Compound	Space group	System	Theory	Remark	Result	experiment
monoclinic La₂RhPdB₂N₂	C2	-	PET-OMat-S (machine-learned potential)	-	enthalpy of formation -1.10 eV/atom	-
TiRh4ZnCdAl	P4mm	+3% uniaxial strain along [001]	r²SCAN	-	cell parameter a 4.258 Å; c lattice constant 12.74 Å; ρ 9.551 g/cm^3; mean distance to the closest neighbouring atom 2.638 Å; shortest bond length from Ti to its first coordination sphere 2.623 Å; d_max from Ti to its first coordination shell 3.308 Å	-
orthorhombic La₂FePdGe₄	Amm2	no spin	LAK	doubtful: it includes the strain energy of another functional's geometry	energy relative to the ferromagnetically initialized state 679.0 meV per Fe atom	-
Sc5PtAu4	P4/mmm	-	PET-OMat-S (machine-learned potential)	-	G_Hill 27.21 GPa; VRH Young's modulus 75.18 GPa; C11 124.7 GPa; C12 96.02 GPa; C13 97.58 GPa; C33 120.2 GPa	-
Ba2SnTiO6	Fm-3m	-3% uniaxial strain along [110]	r²SCAN	-	strain-induced change in total energy 11.13 meV atom⁻¹; uniaxial stress σ (positive in tension) -8.673 GPa	-
tetragonal In₂CS	I4̄2d	-	PBEsol+D3	-	C13 70.90 GPa; C33 110.3 GPa; C44 52.59 GPa; ν_VRH 0.313; polycrystalline longitudinal elastic wave velocity vl 4.907 km/s; shear sound speed (polycrystalline) 2.560 km/s	-
monoclinic Co₃PtAl₂	Cm	-	EAM (force field)	doubtful: it relaxed to a cell whose proportions differ from the given one's by over 8%	minimum optical phonon frequency ω_min at the Γ point (imaginary modes negative) 88.84 cm⁻¹	-
orthorhombic MgZnSn₂As₄	Aem2	-	MS-PBEl	doubtful: it includes the strain energy of another functional's geometry	enthalpy of formation -0.22 eV/atom	-
trigonal BaTlO₆I	P312	-	r²SCAN-L	-	cell volume per atom 16.8 A^3/atom	-
orthorhombic Zr₃ZnP	Cmcm	-	r²SCAN	doubtful: it relaxed to a cell whose proportions differ from the given one's by over 8%	K0 112 GPa	-
monoclinic Sn₁₀SSeTe₈	C2/m	-	SOGGA11	doubtful: it includes the strain energy of another functional's geometry	enthalpy of formation -0.38 eV/atom	-
monoclinic ZrMoSn₂S₈	C2/m	+2.4% uniaxial strain along [100], other dimensions held	r²SCAN	-	mean distance to the closest neighbouring atom 2.499 Å; shortest bond length from Mo to its first coordination sphere 2.434 Å; d_max from Mo to its first coordination shell 2.440 Å	-
Sr5Cu	P4/mmm	-	HSE	-	minimum optical phonon frequency ω_min at the Γ point (imaginary modes negative) 26.06 cm⁻¹	-
hexagonal Y₃PdNiCuSi₃	P6̄	+2.4% biaxial strain in the (0001) plane	DFT-LDA	-	mean density of states in a window of roughly ±0.2 eV centred on EF 0.343 states/eV per atom	-
hexagonal CaPdO₃	P6₃mc	on the lattice of CaNiO3	GGA-PBEsol	doubtful	harmonic mean of the directional hole effective masses 2.201 m₀	-
cubic YSe (yttrium monoselenide)	F4̄3m	-	BLYP	-	cell volume per atom 34.2 A^3/atom	YSe (Fm-3m): volume 23.76 Å³/atom (diffraction)
tetragonal Tl₃MnCl₅	I4/mcm	-	r²SCAN	doubtful	harmonic mean of the directional hole effective masses 1.698 m₀	-
trigonal Te (tellurium)	P3₁21	-	WC	doubtful: it relaxed to a cell whose proportions differ from the given one's by over 8%	cell volume per atom 31.8 A^3/atom	volume 33.77 Å³/atom (diffraction)
orthorhombic CdHg₂Se₃	F222	-	HSE	-	computed E_gap 0.00 eV	-
HfMoTa2Si4	Pmmm	-	HSE	-	computed E_gap 0.00 eV	-
rhombohedral Ti₃Cr₂C₂N₃	R3m	-	MACE-MPA-0 (machine-learned potential)	-	enthalpy of formation -0.94 eV/atom	-
trigonal Co₃Ni₅Ge₄	P3m1	-	r²SCAN	doubtful: the cells may be in different spin or electronic states, so their differences needn't come from the stated change	cell parameter a 3.962 Å; c lattice constant 10.04 Å; ρ 9.253 g/cm^3; mean distance to the closest neighbouring atom 2.361 Å	-
CaI2	Pnma	-	GGA-PBEsol	-	shear sound speed (polycrystalline) 1.240 km/s; elastic Debye temperature θD 120.1 K	-
triclinic GeH₃F₂NOS	P1̄	at 0.5 GPa	rev-vdW-DF2	doubtful	electron effective mass m* 0.92 m₀	-